Within DFT (r2SCAN), In15SnO24 (space group R-3) is found to have a theoretical E_g of 0.0 eV.

Within r²SCANh, RbBa7Ta16O48 (space group P-31m) is found to have a theoretical E_g of 0.0 eV.

Within r²SCAN+rVV10, melilite-type Ba₂MgSi₂O₇ is found to have a theoretical E_g of 5.2 eV. Experimentally, Ba2MgSi2O7 (phase not stated) has a band gap of 7.44 eV (approximate, host of Eu-doped phosphor, photoluminescence excitation).

Sr₈Pt₈Te₉O₄₇ (space group P1) (no spin) was studied in r²SCANh, where its theoretical E_g equals 2.6 eV.

Within an optimally tuned hybrid with spin-orbit coupling, keutschite (AgCu₂AsS₄) is found to have a theoretical E_g of 1.2 eV.

Within hybrid DFT (HSE06), Hg₄TeSe₃ (space group Pmn2₁) is found to have a theoretical E_g of 0.0 eV.

Within r²SCANh, fluorite-type PtAl2 (space group Fm-3m) is found to have a theoretical E_g of 0.0 eV. As measured, it has a band gap of 0 eV (a metal, no gap).

Within hybrid DFT (HSE06), Ag₇CdCr₈Hf₈S₃₂ (space group Fmm2) is found to have a theoretical E_g of 0.0 eV.

Ga₈GeSi₇O₂₈ (space group P1) was studied in hybrid DFT (HSE06), where its theoretical E_g equals 5.6 eV.

Within QSGW, AgInTe₂ (space group I4̄2d) is found to have a theoretical E_g of 1.3 eV. When it is measured, the band gap is 1.03 eV.

Within r²SCANh, Mg₂GaPN₄ (space group Pmn2₁) is found to have a theoretical E_g of 4.0 eV.

Within hybrid DFT (HSE06), PbSnO₄ (space group P2/c) is found to have a theoretical E_g of 1.4 eV.

Within hybrid DFT (HSE06), KNd2NbO6 (space group P21/c) (remark: 4f levels left out) is found to have a theoretical E_g of 5.2 eV.

Within hybrid DFT (HSE06), Sr₂PBr (space group R3̄m) is found to have a theoretical E_g of 2.2 eV.

Within DFT (r2SCAN), InNbF₆ (space group R3̄) is found to have a theoretical E_g of 3.1 eV.

Within r²SCANh, Ba₁₆Sn₇GeO₃₂ (space group C2/m) is found to have a theoretical E_g of 4.3 eV.

CaSbS2Br (space group C2/m) was studied in hybrid DFT (HSE06), where its theoretical E_g equals 2.3 eV.

Ca₃Ga₂Ge₄O₁₄ (space group C2) was studied in an optimally tuned hybrid with spin-orbit coupling, where its theoretical E_g equals 6.2 eV.

Within hybrid DFT (HSE06), CaEr2Te4 (space group P2/m) (remark: 4f levels left out) is found to have a theoretical E_g of 1.2 eV.

Within r²SCANh, Li₂Nb₄O₁₁ (space group C2/c) is found to have a theoretical E_g of 4.0 eV.

Within DFT (r2SCAN), Sc₂CuSi₂ (space group P4/mbm) is found to have a theoretical E_g of 0.0 eV.

Within r²SCAN+rVV10, SmGaSb₂ (space group C222₁) (remark: 4f levels left out) is found to have a theoretical E_g of 0.0 eV.

Within r²SCAN+U+rVV10, Zn₂V₄O₉ (space group P1̄) is found to have a theoretical E_g of 0.2 eV.

Within hybrid DFT (HSE06), TmAuW₂O₈ (space group Pmmn) (no spin) (remark: 4f levels left out) is found to have a theoretical E_g of 4.5 eV.

Within r²SCAN+rVV10, Pt(CH₅N)₂(C₅H₆ON₃)₂·4H₂O (space group P1̄) is found to have a theoretical E_g of 2.7 eV.

InSbSe₃ (space group Pnma) was studied in hybrid DFT (HSE06), where its theoretical E_g equals 1.6 eV. Experiment gives it a band gap of 0.92 eV (optical measurement).

In2TeSe (space group R3m) was studied in hybrid DFT (HSE06), where its theoretical E_g equals 1.0 eV.

Within DFT (r2SCAN), Fe₂CuGe₂ (space group Pmma) is found to have a theoretical E_g of 0.0 eV. In experiments on it, the band gap is 0 eV (a metal, no gap).

α-CaAlF5 (space group C2/c) was studied in HSEsol, where its theoretical E_g equals 9.6 eV.

Within HSE06+D3, SnO (space group Cmce) is found to have a theoretical E_g of 1.9 eV. Experiment gives SnO (P4/nmm) a band gap of 0.7 eV (indirect, approximate).

Tl₃HgBr₅ (space group I4/mcm) was studied in HSEsol, where its theoretical E_g equals 2.7 eV.

BaCa₇Ge₁₆O₄₀ (space group Cm) was studied in r²SCANh, where its theoretical E_g equals 4.5 eV.